First-principles data

- GaB4N5 (space group R3m): GFN1-xTB (tight binding) hole effective mass (harmonic mean over directions) 2.777 m_e, G_VRH 216.7 GPa, E_VRH 520.9 GPa, C11 616.6 GPa, C12 134.9 GPa
- ZrTaC2 (space group R-3m): DFT (PBE) mean density of states in a window of roughly ±0.2 eV centred on E_F 0.288 states/eV per atom, mean magnitude of the group velocity on the Fermi surface 7.186 10⁵ m/s
- ordered In0.5Al0.5Sb (space group P3m1): DFT (PBEsol) (remark: doubtful: the gap is so narrow that the bands may be crossed or inverted) theoretical E_gap 0.14 eV
- AlIn (space group P-6m2): DFT (PBE) V/N 22.6 Å³/atom
- orthorhombic barium titanium oxide: DFT (PBEsol) (remark: doubtful) theoretical min. direct gap 2.382 eV [expt.: BaTiO3 (P4mm): smallest direct gap 3.05 eV (298 K, optical absorption)]
- Pb2Si3C5 (space group Cm), on the lattice of Sn2Si3C5: DFT (PBE) mean NN distance 1.937 Å, average distance from the Pb site to its 4 nearest neighbors 2.213 Å
- Hf3ZrSe8 (space group P-42m): SevenNet-l3i5 (machine-learned potential) (remark: without LO-TO splitting) highest phonon wavenumber at q = 0 (without LO–TO splitting) 222 cm⁻¹
- WMo3 (space group P2/m): DFT (PBEsol) bulk elastic modulus 292 GPa
- InGaO3 (space group R-3), -0.5% biaxial strain in the (0001) plane: CHGNet 0.3.0 (machine-learned potential) V/N 11.5 Å³/atom [expt.: unstrained InGaO3 (P63/mmc): volume 11.42 Å³/atom (diffraction)]
- ordered Cd0.5Zn0.5Te (space group P3m1): DFT (PBE) hole effective mass (harmonic mean over directions) 0.173 m_e
- BaHgSe2 (space group R-3m): DFT (PBEsol) V/N 42.7 Å³/atom [expt.: BaHgSe2 (Pmc21): volume 30.76 Å³/atom (153 K, diffraction)]
- W3Ag (space group P2/m), at 7.5 GPa: DFT (PBE) lattice parameter along the a axis 2.677 Å, cell parameter along the b axis 4.520 Å, c 5.364 Å, ρ_calc 17.14 g/cm3, mean NN distance 2.677 Å, minimum first-shell coordination distance d_min of W 2.677 Å
- ordered MnGeSe1.5Te0.5 (space group Pm), -2.4% uniaxial strain along [100], other dimensions held: rev-vdW-DF2 mean density of states in a window of roughly ±0.2 eV centred on E_F 0.316 states/eV per atom, degree of spin polarisation around E_F -15.17 %, maximum local spin moment 4.238 Bohr magnetons, strain-induced change in total energy 3.688 meV atom⁻¹, uniaxial stress σ (positive in tension) -2.159 GPa
- hafnium germanate (HfGeO4) (space group Cmmm), +1.5% biaxial strain in the (001) plane: SevenNet-l3i5 (machine-learned potential) (remark: without LO-TO splitting) highest phonon wavenumber at q = 0 (without LO–TO splitting) 728 cm⁻¹
- InSn (space group Pm-3m): rev-vdW-DF2 E_form 0.03 eV/atom
- Sr6Y2Fe4O15 (space group C2): PBE+U maximum local spin moment 4.180 Bohr magnetons
- YSc2In2N5 (space group Immm), -1% biaxial strain in the (100) plane: DFT (PBEsol) (remark: doubtful) hole effective mass (harmonic mean over directions) 0.413 m_e
- In3GaAl2Sb6 (space group Cm), +1.6% biaxial strain in the (100) plane, other dimensions held: DFT (PBEsol) strain-induced change in total energy 5.301 meV atom⁻¹, mean in-plane stress σ_∥ (positive = tensile) 1.621 GPa
- LiSr2Co3O6 (space group Fmmm): r2SCAN meta-GGA maximum local spin moment 1.400 Bohr magnetons
- In2AlN3 (space group P3m1): DFT (PBEsol) bulk elastic modulus 152 GPa
- ordered CsGeBr1.5I1.5 (space group Cm): LAK effective mass of electrons 0.09 m_e
- Li2CdSiO4 (space group C2/m), +1.2% biaxial strain in the (001) plane: HSE06@PBE theoretical min. direct gap 4.264 eV
- YAlN2 (space group R-3m), on the lattice of InAlN2: RPBE theoretical E_gap 0.55 eV
- gadolinium(III) oxide (Gd2O3) (space group P-4m2): MACE-MPA-0 (machine-learned potential) V/N 16.7 Å³/atom [expt.: Gd2O3 (Ia-3): volume 15.80 Å³/atom (293 K, diffraction)]